formula & space group & theory & volume per atom [Å^3/atom] & measured \\
\hline
α-plumbic oxide & Pbcn, orthorhombic & r²SCAN & 14 & volume = 13.49 Å³/atom (diffraction) \\
Y3Rh2Ge & P21/m & r²SCAN & 22 & - \\
Ag2YO4 & C2/c, monoclinic & r²SCAN & 13 & - \\
MoAgPO4F2 & C2, monoclinic & r2SCAN+U & 15 & - \\